First-principles data

1. Th4AlGe [No. 97], (101) face: r²SCAN+rVV10 surface energy 1.5 J/m²
2. Zr2Co2Ga [No. 71]: r²SCAN, quasi-harmonic to first order mean linear thermal expansion at 300 K by r2SCAN 9.32 10⁻⁶/K, mean linear thermal expansion from 300 to 1000 K by r2SCAN 9.7 10⁻⁶/K, mean Grüneisen parameter at 300 K by r2SCAN 1.56, thermal pressure coefficient at 300 K by r2SCAN 3.88 MPa/K
3. MgCd2S3 [Cmc21]: r²SCAN, an upper bound depth of the polar well 72.9 meV per atom, barrier to reversing the polarisation 72.9 meV per atom
4. LiSrLaF6 [P3]: HSE06 formation energy -3.9 eV per atom
5. SrCu2O3 [No. 65]: r²SCAN net magnetic moment 0.0 μB per atom
6. gallium(II) sulfide [No. 160]: r²SCAN+D4 lattice thermal conductivity along a at 300 K by the Boltzmann equation in r2SCAN 40.69 W/(m K), lattice thermal conductivity along b at 300 K by the Boltzmann equation in r2SCAN 40.69 W/(m K), lattice thermal conductivity along c at 300 K by the Boltzmann equation in r2SCAN 2.43 W/(m K), share of the heat-carrying phonons' scattering that is by four-phonon collisions at 300 K by the Boltzmann equation in r2SCAN 10.7 %, free path beyond which half of the heat is carried at 300 K by the Boltzmann equation in r2SCAN 125.9 nm, mean lattice thermal conductivity with one isotope of each element at 300 K by the Boltzmann equation in r2SCAN 30.08 W/(m K) [lab value: GaS (P63/mmc): thermal conductivity 10 W/(m K) (single crystal, in the basal plane, 295 K, steady-state heat flow)]
7. Ti5Sn3O [No. 193]: linear response in r²SCAN electron-phonon coupling λ 0.39
8. Zn2Al3CrO8 [No. 166]: r²SCAN+U net magnetic moment 0.0 μB per atom
9. Th2Cu2Sn [No. 65], (010) face: r²SCAN surface energy 1.2 J/m²
10. Gd6NiTe2 [No. 189], temperature: 300: Boltzmann equation in PET-OMat, on a structure that the potential relaxed and DFT didn't (remark: without scattering by electrons or spins; metallic, and in good metals electrons carry most of the heat; the lattice part leaves out scattering by electrons, so may be too high) lattice thermal conductivity along b at 300 K by the Boltzmann equation in a learned potential 1.57 W/(m K), lattice thermal conductivity along c at 300 K by the Boltzmann equation in a learned potential 2.30 W/(m K)
11. α-La3Al11: r²SCAN density 4.04 g/cm³, energy above competing phases -2 meV/atom, cohesive energy 4.09 eV/atom, states at Fermi level 0.25 per eV per atom
12. Ag2Zn2Mo3O12 [P1]: HSE06 volume 15 Å³ per atom
13. Cs2SiSe2S [No. 12], (20-1) face: r²SCAN+rVV10 surface energy 0.2 J/m²
14. RbNaZn3O4 [No. 8]: r²SCAN net magnetic moment 0.0 μB per atom
15. Mg3Hg2Se5 [No. 44], temperature: 300: HSE06 mean lattice thermal conductivity with one isotope of each element at 300 K by the Boltzmann equation in HSE06 1.80 W/(m K), share of the heat-carrying phonons' scattering that is by four-phonon collisions at 300 K by the Boltzmann equation in HSE06 25.0 %, free path beyond which half of the heat is carried at 300 K by the Boltzmann equation in HSE06 35.7 nm
16. Sc3MgAu4 [R-3m], (01-15) surface: r²SCAN surface energy 1.3 J/m²
17. Nb3Mo13 [No. 166], (10-10) face: r²SCAN surface energy 3.1 J/m²
18. Sc3Zr2N4 [No. 12]: r²SCAN density 5.27 g/cm³, energy above competing phases 64 meV/atom, cohesive energy 6.59 eV/atom, states at Fermi level 0.29 per eV per atom
19. Ta2BC [No. 63]: Eliashberg theory (on r²SCAN's linear response, with PBEsol's spin-orbit correction) coherence length without defects in r2SCAN, with any correction for spin-orbit coupling 86 nm, product of λ and the phonons' mean square energy in r2SCAN, with any correction for spin-orbit coupling 990 meV², logarithmic mean energy of the phonons that couple in r2SCAN, with any correction for spin-orbit coupling 20.8 meV
20. zincblende germanium carbide, (100) face: r²SCAN (remark: may be polar) surface energy 2.3 J/m²
21. Zr4FePt [No. 97], (100) face: r²SCAN work function 3.0 eV
22. CaMgNi4 [No. 216], (100) face: r²SCAN surface energy 1.6 J/m²
23. Ag2BeGeO4 [No. 7]: r²SCAN formation energy -1.5 eV per atom
24. Er3Pd2CuIn3 [No. 189]: linear response in r²SCAN electron-phonon coupling λ 0.46
25. CaV5O7 [No. 4]: r²SCAN+U calculated band gap 0.4 eV
26. Ca3InN3 [No. 176]: HSE06 volume 17 Å³ per atom
27. NbNi5Cu2 [No. 139]: anisotropic Eliashberg theory in r²SCAN superconducting temperature by anisotropic Eliashberg theory in r2SCAN, with any correction for spin-orbit coupling 0.0 K
28. Mg2ZrO4 [No. 91]: r²SCANh (remark: without LO-TO splitting) highest zone-center phonon frequency 699 cm⁻¹
29. Pd5Al6 [No. 164]: r²SCAN volume 15 Å³ per atom
30. Li4NCl [No. 166]: HSE06 calculated band gap 2.9 eV
31. Cu2MgSnTe4 [No. 121]: r²SCAN+rVV10 lattice thermal conductivity along a at 300 K by the Boltzmann equation in r2SCAN 6.43 W/(m K), lattice thermal conductivity along b at 300 K by the Boltzmann equation in r2SCAN 6.43 W/(m K), lattice thermal conductivity along c at 300 K by the Boltzmann equation in r2SCAN 5.09 W/(m K), free path beyond which half of the heat is carried at 300 K by the Boltzmann equation in r2SCAN 105.6 nm, mean lattice thermal conductivity with one isotope of each element at 300 K by the Boltzmann equation in r2SCAN 6.08 W/(m K), share of the heat-carrying phonons' scattering that is by four-phonon collisions at 300 K by the Boltzmann equation in r2SCAN 18.2 %
32. LiTi2S4 [No. 12]: G₀W₀@r²SCAN narrowing of the bands at the Fermi level by G0W0 from r2SCAN 2 %, occupied bandwidth by G0W0 from r2SCAN 6.50 eV, quasiparticle weight Z at the Fermi level by G0W0 from r2SCAN 0.578